DFT results

SCAN gives the In_Sb defect in cubic Ti3Sb (Pm-3n) (1/8 substitution) a density of electronic states g(E) within roughly 0.4 eV on either side of the Fermi level of 1.358 states/eV per atom.

DFT (r2SCAN) predicts that the Mg_Si defect (next to 4 Si) in tetragonal Ge2Si5C (I-4) (1/20 substitution) has a substitutional energy of 2.55 eV.

DFT (PBEsol) gives the delta′-dititanium nitride (110) surface (4.4-Å-thick slab) a mean nearest-neighbour distance of 1.954 Å, a film thickness measured between the outermost atomic centers of 2.828 Å and a minimum interatomic distance of 1.917 Å.

PBE+D3(BJ) gives monoclinic ordered W0.5Mo0.5O2 (Cm) a computed minimum direct energy gap of 1.367 eV.

HSE06@PBE predicts that a 2D sheet of trigonal molybdenum sulfoselenide (MoSeS) (P-3m1) (4L) has an ionization energy of 5.50 eV.

DFT (PBE) gives cubic B4Sb3As (P-43m) (remark: doubtful) an ε_∞ (isotropic average) of 11.31 and a static refractive index n(0) averaged over directions of 3.363.

DFT (PBE) gives orthorhombic MoCr2Ge6 (C222) a formation energy from the elements of 0.02 eV per atom.

GFN1-xTB (tight binding) predicts that monoclinic NbWSe4 (Pm) has a mean atomic volume of 17.9 Å³ per atom.

DFT-LDA predicts that monoclinic molybdenum(IV) telluride (MoTe2) (P21/m) has a mean atomic volume of 24.8 Å³ per atom. In experiments on MoTe2 (P63/mmc), the volume is 24.96 Å³/atom (diffraction).

DFT-LDA predicts that sylvite (muriate of potash) has an ε_∞ (isotropic average) of 2.422, a static refractive index n(0) averaged over directions of 1.556 and a birefringence n_∥ − n_⊥ relative to the optic axis of 0.000. In the lab, KCl (Fm-3m) shows an electronic permittivity of 2.17 and a refractive index of 1.4903 (cubic, at 589 nm, 293 K).

DFT (PBEsol) predicts that the neutral B_S defect (site 1 of 4) in monoclinic BaB2S4 (Cc) (28-atom host supercell) has an average outward breathing displacement of the defect's nearest neighbours of -0.096 Å and a largest host-atom relaxation distance of 0.890 Å.

DFT (r2SCAN) gives monoclinic Ga4Al3InP8 (Pm) (remark: doubtful: it includes the strain energy of another functional's geometry) a mixing enthalpy with respect to Pm GaAlP2 and Pm GaInP2 of 3.164 meV/atom.

DFT (PBE) gives the orthorhombic ordered Hf0.5Ti0.5Si (110) surface (Pmc21) (9.0-Å-thick slab) an E_vac − E_F of 3.37 eV.

rVV10 predicts that a 2D sheet of rhombohedral chromic chloride (R-3) (1 ML) has a conduction band minimum below the vacuum level of 4.97 eV.

DFT (PBE) predicts that Si7C5Ge2 (P1) has a lattice constant a of 3.214 Å, a lattice constant b of 5.799 Å and a lattice parameter c of 10.17 Å.

DFT (r2SCAN) predicts that the (11-20) surface of CoNiSi4 (R-3m) (7.5 Å film) has an E_vac − E_F of 5.07 eV.

DFT (PBEsol) predicts that trigonal ordered Mg0.75Cd0.25O (P3m1) (remark: doubtful) has a total (electronic + ionic) dielectric constant of 7.1.

MACE-MPA-0 (machine-learned potential) gives the (100) surface of FeB2 (Pnma) (7.2 Å film) a surface formation energy of 1.83 J m⁻².

HSE06@PBE gives a 2D sheet of tetragonal Bi2OS2 (P4/nmm) (2L) a computed bandgap energy of 0.88 eV. When bulk Bi2OS2 (tetragonal layered, CeOBiS2 type, P4/nmm) is measured, the band gap is 0.99 eV (powder, diffuse reflectance).

DFT (PBEsol) gives the monoclinic Pd3Ni (001) surface (C2/c) (6.6-Å-thick slab) a mean nearest-neighbour distance of 2.583 Å, a film thickness measured between the outermost atomic centers of 4.531 Å and a minimum interatomic distance of 2.520 Å.

r2SCAN+SOC predicts that the neutral V_Zr defect (site 1 of 2) in monoclinic ordered Hf0.4Zr0.6N (C2/m) (30-atom host supercell) has a density of electronic states g(E) within roughly 0.4 eV on either side of the Fermi level of 0.244 states/eV per atom.

DFT (PBE) gives the L12 Fe3Pt (111) surface (Pm-3m) (6.5-Å-thick slab) a magnetization M of 2.28 μB/atom.

DFT (PBE) gives monoclinic Ti2Mo5 (C2/m) a computed bandgap energy of 0.00 eV.

DFT (PBE) predicts that the (110) surface of Heusler FeCo2Ge (Fm-3m) (6.0 Å film) (remark: doubtful: it includes the strain energy of another functional's geometry) has a surface formation energy of 1.76 J m⁻².